First-principles data

- In2AlN2As(100) surface (Imm2), 5.5 Å thin film: DFT (PBEsol) surface energy γ 1.06 J/m2
- Ba2HgAsBi (Cmc21): DFT (PBEsol) formation energy from the elements -0.86 eV per atom
- Ti3Sn (Pm-3m), scandium-for-titanium substitution (Sc_Ti), 4.17% Sc-doped: hybrid DFT (HSE06) near-Fermi-level density of states (DOS, window half-width ≈ 0.4 eV) 0.898 states/eV per atom
- YAl3O6, (100)-oriented slab, ~10 Å thick, indexed on the ordered crystal's axes, outermost Al replaced by Sc: DFT (r2SCAN) EA 1.05 eV
- PtPd2Ag3 (P-3m1): r2SCAN-L near-Fermi-level density of states (DOS, window half-width ≈ 0.4 eV) 0.652 states/eV per atom
- MoVS3Se (Pmm2), neutral Se-on-S antisite (site 3 of 3), 24-atom cell: HSE06+D3(BJ) (remark: doubtful: the cells may be in different spin or electronic states, so their differences needn't come from the stated change) near-Fermi-level density of states (DOS, window half-width ≈ 0.4 eV) 0.329 states/eV per atom
- TiMo3S6Te2 (P1), neutral Mo vacancy (site 3 of 3), 24-atom cell, from the pure elements: DFT (r2SCAN) (remark: doubtful: it includes the strain energy of another functional's geometry) formation energy 6.19 eV
- Nb3Pd2(101) surface (I4/mmm), 11.0 Å thin film: r2SCAN+SOC (remark: doubtful: it includes the strain energy of another functional's geometry) surface energy γ 2.41 J/m2
- CaLa2Te3(10-10) surface (P-3m1), 7.8 Å thin film: DFT (r2SCAN) near-Fermi-level density of states (DOS, window half-width ≈ 0.2 eV) 0.998 states/eV per atom
- LaZn2GaGe (P4/nmm), neutral Ge-on-Ga antisite, 40-atom cell, from the pure elements: r2SCAN+D3(BJ)-ATM+SOC formation energy 0.40 eV
- La2FeSnO6(11-20) surface (R-3), 11.6 Å thin film: HSEsol (remark: not the ground state) net magnetic moment μ 0.50 Bohr magnetons per atom
- Ba2La4As3N2 (I4/mmm), neutral lanthanum vacancy (V_La), cell size N_atoms = 33: r2SCAN+SOC near-Fermi-level density of states (DOS, window half-width ≈ 0.4 eV) 0.037 states/eV per atom
- TiNbCo6 (Fm-3m), vanadium-for-titanium substitution, substitution level 1/4: DFT (r2SCAN) lattice parameter a 7.130 angstrom, average distance from the dopant site to its 12 nearest neighbors 2.486 angstrom, change in average atomic volume -0.617 %
- ScFeCo2Sb2(100) surface (Pmn21), 8.3 Å thin film: BEEF-vdW E_vac − EF 4.35 eV
- Y4PdNi(001) surface (C2/c), 10.2 Å thin film: AM05 near-Fermi-level density of states (DOS, window half-width ≈ 0.2 eV) 1.191 states/eV per atom
- Ga6Al2N5P3 (Cm), neutral copper interstitial (Cu_i), vs. pure elements, 32 atoms/cell: DFT (PBEsol) formation energy 2.33 eV
- Sr4Pt2Cu6PbAs7 (Cm), middle pair: hybrid DFT (HSE06) near-Fermi-level density of states (DOS, window half-width ≈ 0.4 eV) 0.290 states/eV per atom
- Cs2CuAuCl6 (I4/mmm): hybrid DFT (HSE06) formation energy from the elements -1.19 eV per atom
- La2Ag3GaAl4 (P-4m2): OFR2 near-Fermi-level density of states (DOS, window half-width ≈ 0.4 eV) 0.467 states/eV per atom
- BaSr2Zn (P4mm), neutral zinc vacancy (V_Zn), vs. pure elements, 32 atoms/cell: hybrid DFT (HSE06) (remark: doubtful: it includes the strain energy of another functional's geometry) formation energy 0.63 eV
- In2Ga2S3Se (Cm), isolated sheet, layer number N = 1: SCAN (remark: doubtful) VBM depth below vacuum 6.50 eV
- La5CoAu2(010) surface (Pbam), 12.4 Å thin film: r2SCAN+rVV10 surface energy γ 0.99 J/m2
- HfFePdAl (I-4m2), cadmium-for-aluminum substitution (Cd_Al), substitution level 1/8: DFT (r2SCAN) near-Fermi-level density of states (DOS, window half-width ≈ 0.4 eV) 0.643 states/eV per atom, cell spin magnetic moment 0.000 μ_B, highest spin magnetic moment among all atomic sites 2.046 μ_B
- Nb6Co2BiSb (Pm): mBEEF (remark: doubtful: it includes the strain energy of another functional's geometry) E_mix (ref. Nb3CoBi and Nb3CoSb, both P21/m) 2.650 meV per atom
- Sr2ZnNBi (P21/m), antimony-for-bismuth substitution (Sb_Bi), substitution level 1/6: hybrid DFT (HSE06) calculated maximum gap around the Fermi energy 0.771 eV, calculated ε(lowest unoccupied) − ε(highest occupied) 0.771 eV
- ordered ZnS0.4Se0.6 (Cm), arsenic-for-selenium substitution (As_Se) (site 2 of 3), substitution level 1/9: hybrid DFT (HSE06) (remark: doubtful: it includes the strain energy of another functional's geometry) energy of substitution 2.47 eV
- MgRuFeP2 (I-4m2), nickel-for-ruthenium substitution (Ni_Ru), substitution level 1/5: DFT (PBEsol) energy of substitution 0.13 eV
- rock-salt indium arsenide (Fm-3m): DFT (r2SCAN) V/N 22.9 Å3/atom; vs experimental value: InAs (F-43m): volume 27.79 Å³/atom (diffraction)
- Sr2TaN3 (C2/c): SevenNet-l3i5 (machine-learned potential) V/N 18.2 Å3/atom; vs experimental value: volume 17.68 Å³/atom (diffraction)
- Ti4GaAlN2(11-20) surface (P-6m2), 7.4 Å thin film: BEEF-vdW near-Fermi-level density of states (DOS, window half-width ≈ 0.2 eV) 0.651 states/eV per atom
- Hf6BGe2 (P31m), neutral hafnium vacancy (V_Hf) (14-fold site), vs. pure elements, 27 atoms/cell: r2SCAN+SOC (remark: doubtful: it includes the strain energy of another functional's geometry) formation energy 3.96 eV
- Au3In4Sb2 (P3m1), Ni substituting for Au (next to 7 In and 1 Sb), 1 in 12: MACE-MPA-0 (machine-learned potential) energy of substitution 0.25 eV